Computed values

With DFT (r2SCAN), we obtain for TaNbMo3 (R3m) an average volume per atom of 17 Å³/atom. With DFT (PBEsol), we obtain for Ag5NiSn2 (Pm) (+1% biaxial strain in the (100) plane, other dimensions held) a N(E) within ~0.2 eV of E<sub>F</sub> of 0.386 states/eV per atom, a total energy per atom referenced to zero strain of 2.480 meV/atom and a mean biaxial stress (tension positive) of 2.281 GPa. With DFT (r2SCAN), we obtain for Ti<sub>5</sub>Te<sub>4</sub> (I4/m) a formation enthalpy of -0.8 eV atom⁻¹. Calculations on ordered Ge<sub>0.25</sub>Si<sub>0.75</sub>O<sub>2</sub> (P3) (at p = 6 GPa) with rigid-ion Morse (force field) yield an average volume per atom of 15 Å³/atom. With DFT (PBEsol), we obtain for ordered PtGe<sub>0.25</sub>Si<sub>0.75</sub> (R3m) a N(E) within ~0.2 eV of E<sub>F</sub> of 0.234 states/eV per atom. With DFT (PBEsol), we obtain for MgCdGa<sub>2</sub>Al<sub>2</sub>O<sub>8</sub> (Imm2) (+2% [100] uniaxial strain) an average volume per atom of 11 Å³/atom. Calculations on Ba2TiZrO6 (P4/mmm) (on the lattice of Ba2HfZrO6) with SevenNet-l3i5 (machine-learned potential) yield a c<sub>44</sub> of 84.08 GPa, a Poisson's ratio ν<sub>H</sub> in the Hill approximation of 0.234, an isotropic aggregate V<sub>P</sub> of 6.443 km s⁻¹, a shear sound speed (polycrystalline) of 3.798 km s⁻¹ and a Debye temperature Θ<sub>D</sub> from the average sound velocity of 506.5 K. Calculations on ZrSn<sub>3</sub>S<sub>8</sub> (R-3m) with PW91 yield an effective mass of electrons of 0.45 m_e. Calculations on MgLi<sub>2</sub> (Fd-3m) (biaxially strained by +2% in the (001) plane, cell otherwise fixed) with DFT (r2SCAN) yield a N(E) within ~0.2 eV of E<sub>F</sub> of 0.480 states/eV per atom, a total energy per atom referenced to zero strain of 2.505 meV/atom and a mean biaxial stress (tension positive) of 0.968 GPa. With DFT (PBE), we obtain for TiVC<sub>2</sub> (R-3m) an average volume per atom of 10 Å³/atom. Calculations on LiMnPO4 (R-3) with SCAN (remark: not the ground state; doubtful: it includes the strain energy of another functional's geometry) yield a formation enthalpy of -2.4 eV atom⁻¹. With DFT-LDA, we obtain for CrSi<sub>2</sub> (P6<sub>4</sub>22) (-0.75% biaxial strain parallel to (0001)) a total energy per atom referenced to zero strain of 1.874 meV/atom and a mean biaxial stress (tension positive) of -3.612 GPa. With DFT (PBE), we obtain for ordered Ta<sub>0.4</sub>Nb<sub>0.6</sub>N (P-6m2) (-2.25% biaxial strain parallel to (0001)) an average volume per atom of 11 Å³/atom. When unstrained LaTe (Fm-3m) is measured, the volume is 33.11 Å³/atom (diffraction). Calculations on rock-salt LaTe (Fm-3m) (+1.5% biaxial strain parallel to (110)) with PET-OMat-S (machine-learned potential) yield an average volume per atom of 35 Å³/atom. With DFT (PBEsol), we obtain for CsRbSr<sub>2</sub>I<sub>6</sub> (P4/mmm) (at p = 2 GPa) an average volume per atom of 46 Å³/atom. Calculations on NbW<sub>2</sub>Mo<sub>3</sub> (Cmm2) (+3% biaxial strain parallel to (010)) with DFT (PBE) yield a N(E) within ~0.2 eV of E<sub>F</sub> of 0.538 states/eV per atom, a total energy per atom referenced to zero strain of 35.32 meV/atom and a mean biaxial stress (tension positive) of 10.92 GPa. Calculations on IrCoNiAl<sub>3</sub> (P3m1) with MACE-MPA-0 (machine-learned potential) (remark: without LO-TO splitting) yield a highest Γ-point phonon frequency of 338 cm⁻¹. Calculations on Li<sub>3</sub>Mn<sub>3</sub>SbO<sub>8</sub> (C2/m) with DFT (PBEsol) yield a minimum first-shell coordination distance d<sub>min</sub> of O of 1.934 Å and a d<sub>max</sub> from O to its first coordination shell of 2.408 Å. Calculations on ordered Mg<sub>0.5</sub>Cd<sub>0.5</sub>Te (I-42d) with DFT (PBEsol) yield a unit-cell edge length a of 6.461 Å, a cell parameter along the c axis of 12.96 Å, a mass per unit volume of 4.811 g/cc and a ⟨d<sub>NN</sub>⟩ of 2.793 Å. Calculations on LaMn<sub>2</sub>Ge<sub>2</sub> (I4/mmm) (-4.5% biaxial strain parallel to (001)) with DFT-LDA yield a calculated bandgap of 0.0 eV. With DFT-LDA, we obtain for In<sub>2</sub>GaAsSb<sub>2</sub> (P3m1) (at p = 4.5 GPa) a calculated bandgap of 0.0 eV. Calculations on Sr<sub>2</sub>HfTiO<sub>6</sub> (Amm2) (-2.4% [100] uniaxial strain) with DFT (PBEsol) yield an average volume per atom of 13 Å³/atom. With DFT (PBE), we obtain for ScAlO3 (R3c) (on the lattice of ScGaO3) a calculated minimum vertical band gap of 4.569 eV. With DFT (PBE), we obtain for LaYNb<sub>2</sub>O<sub>8</sub> (C2) (-1.5% axial strain along [010] at fixed cross-section) a ⟨d<sub>NN</sub>⟩ of 1.969 Å, a minimum first-shell coordination distance d<sub>min</sub> of La of 2.461 Å and a d<sub>max</sub> from La to its first coordination shell of 2.502 Å.